AlB2 (P6/mmm, #191) by RPBE → length of lattice vector a 3.024 Å, cell length c 3.315 Å; vs experiment: a = 3.005, c = 3.245 Å
BiCuBa (P63/mmc, #194) by r2SCAN meta-GGA (remark: without dispersion, so weakly bound layers or chains may lie too far apart) → length of lattice vector a 4.718 Å, cell length c 9.618 Å; vs experiment: a = 4.726, c = 9.438 Å (diffraction)